Simulation summary

crystal, space group, observed, theory, result
TiMo5, P-3m1, -, r²SCAN, ρ_calc 9.372 g cm⁻³; average nearest-neighbor distance ⟨d_NN⟩ 2.711 Å; a 4.456 Å; lattice parameter c 5.437 Å; mean bond length between the Ti site and its 8 nearest neighbours 2.728 Å
GaCoF6, R-3, -, r²SCAN, ρ_calc 4.324 g cm⁻³; a 4.946 Å
RbZnAs, P4/nmm, -, HSE06, ρ_calc 4.674 g cm⁻³; average nearest-neighbor distance ⟨d_NN⟩ 2.885 Å; a 4.385 Å; lattice parameter c 8.342 Å; mean bond length between the Rb site and its 9 nearest neighbours 3.561 Å
AlInSi2O7, C2, -, HSE06, ρ_calc 4.388 g cm⁻³; average nearest-neighbor distance ⟨d_NN⟩ 1.690 Å; a 6.382 Å; b-axis length 8.188 Å; lattice parameter c 4.604 Å; β (conventional cell) 102.8 deg
SrZnPt2Sn, I-4m2, -, r²SCAN, ρ_calc 10.24 g cm⁻³; average nearest-neighbor distance ⟨d_NN⟩ 2.788 Å; a 4.334 Å; lattice parameter c 11.43 Å; mean bond length between the Zn site and its 4 nearest neighbours 2.650 Å
La2TaNb3Rh4, C222, -, r²SCAN, ρ_calc 9.049 g cm⁻³; average nearest-neighbor distance ⟨d_NN⟩ 2.739 Å; a 6.353 Å; b-axis length 10.50 Å; lattice parameter c 6.324 Å; mean bond length between the Rh site and its 5 nearest neighbours 2.603 Å
Mo3SSe5, P3m1, -, rVV10, ρ_calc 6.367 g cm⁻³; average nearest-neighbor distance ⟨d_NN⟩ 2.557 Å; a 3.337 Å; lattice parameter c 19.33 Å; mean bond length between the Mo site and its 6 nearest neighbours 2.566 Å
cubic antiperovskite Mg3NAs, -, -, r²SCAN, ρ_calc 3.634 g cm⁻³; average nearest-neighbor distance ⟨d_NN⟩ 2.273 Å; a 4.197 Å; mean bond length between the As site and its 12 nearest neighbours 2.968 Å
Zr4AlC2P, P-6m2, -, PBEsol, ρ_calc 5.727 g cm⁻³; average nearest-neighbor distance ⟨d_NN⟩ 2.438 Å; a 3.351 Å; lattice parameter c 13.32 Å; mean bond length between the Al site and its 6 nearest neighbours 3.026 Å
MgV2Rh3, P4/mmm, -, r²SCAN, ρ_calc 8.611 g cm⁻³; average nearest-neighbor distance ⟨d_NN⟩ 2.596 Å; a 2.842 Å; lattice parameter c 10.38 Å; mean bond length between the V site and its 8 nearest neighbours 2.602 Å
SrGa2P2, R-3m, -, HSE06, ρ_calc 4.273 g cm⁻³; average nearest-neighbor distance ⟨d_NN⟩ 2.573 Å; a 3.920 Å; lattice parameter c 25.32 Å; mean bond length between the Ga site and its 4 nearest neighbours 2.455 Å
Ta2Nb4Mo5W, Cm, -, r²SCAN, ρ_calc 11.60 g cm⁻³; average nearest-neighbor distance ⟨d_NN⟩ 2.762 Å; a 5.626 Å; b-axis length 8.997 Å; lattice parameter c 8.371 Å; β (conventional cell) 109.2 deg
BaTiNiAs2, I-4m2, -, r²SCAN, ρ_calc 6.007 g cm⁻³; average nearest-neighbor distance ⟨d_NN⟩ 2.661 Å; a 4.020 Å; lattice parameter c 13.47 Å; mean bond length between the Ba site and its 8 nearest neighbours 3.441 Å
NbMoW, Imma, -, r²SCAN, ρ_calc 11.95 g cm⁻³; average nearest-neighbor distance ⟨d_NN⟩ 2.777 Å; a 5.229 Å; b-axis length 5.311 Å; lattice parameter c 7.456 Å; mean bond length between the Mo site and its 6 nearest neighbours 2.629 Å
Nb3VAu2, P1, -, r²SCAN, ρ_calc 11.72 g cm⁻³; average nearest-neighbor distance ⟨d_NN⟩ 2.740 Å; average distance from V to its 10 nearest neighbors 2.804 Å; average distance from Nb to its 10 nearest neighbors 2.844 Å
InSiCN, P3m1, -, r²SCAN, ρ_calc 5.559 g cm⁻³; average nearest-neighbor distance ⟨d_NN⟩ 1.895 Å; a 3.256 Å; lattice parameter c 5.494 Å; mean bond length between the In site and its 4 nearest neighbours 2.144 Å
spinel CdRh2O4, -, "a = 8.722 Å (powder, experimental value quoted from earlier work)", r²SCAN, ρ_calc 7.462 g cm⁻³; average nearest-neighbor distance ⟨d_NN⟩ 2.071 Å; a 8.795 Å; mean bond length between the Cd site and its 4 nearest neighbours 2.177 Å
Sr3Sc2Ag2O5Se2, I4/mmm, "a = 4.134, c = 27.808 Å (powder XRD)", r²SCAN, ρ_calc 5.598 g cm⁻³; average nearest-neighbor distance ⟨d_NN⟩ 2.381 Å; a 4.134 Å; lattice parameter c 28.00 Å; mean bond length between the Ag site and its 4 nearest neighbours 2.769 Å
Zn2SiO4, Imma, "Zn2SiO4 (willemite, R-3): density = 4.17 g/cm³ (X-ray density from cell)", HSE06, ρ_calc 5.409 g cm⁻³; average nearest-neighbor distance ⟨d_NN⟩ 1.844 Å; a 5.638 Å; b-axis length 5.764 Å; lattice parameter c 8.421 Å; mean bond length between the Si site and its 6 nearest neighbours 1.823 Å
MgCdZnSe3, P6_3mc, -, r²SCAN, ρ_calc 4.685 g cm⁻³; average nearest-neighbor distance ⟨d_NN⟩ 2.528 Å; a 4.178 Å; lattice parameter c 20.59 Å; mean bond length between the Se site and its 4 nearest neighbours 2.565 Å
Ag2InO4, I4_1/a, -, r²SCAN, ρ_calc 7.808 g cm⁻³; average nearest-neighbor distance ⟨d_NN⟩ 2.085 Å; a 5.777 Å; lattice parameter c 10.06 Å; mean bond length between the Ag site and its 4 nearest neighbours 2.069 Å
Rb2TeF4Br2, I4/mmm, -, r²SCAN, ρ_calc 3.559 g cm⁻³; average nearest-neighbor distance ⟨d_NN⟩ 2.387 Å; a 7.326 Å; lattice parameter c 9.290 Å; mean bond length between the Te site and its 4 nearest neighbours 2.063 Å
Ca6SeS5, C2/m, -, HSE06, ρ_calc 2.809 g cm⁻³; average nearest-neighbor distance ⟨d_NN⟩ 2.840 Å; a 7.030 Å; b-axis length 12.18 Å; lattice parameter c 7.029 Å; β (conventional cell) 109.5 deg
Nb4VCrC2N4, Cm, -, r²SCAN, ρ_calc 7.496 g cm⁻³; average nearest-neighbor distance ⟨d_NN⟩ 2.156 Å; a 5.844 Å; b-axis length 5.587 Å; lattice parameter c 7.666 Å; β (conventional cell) 101.0 deg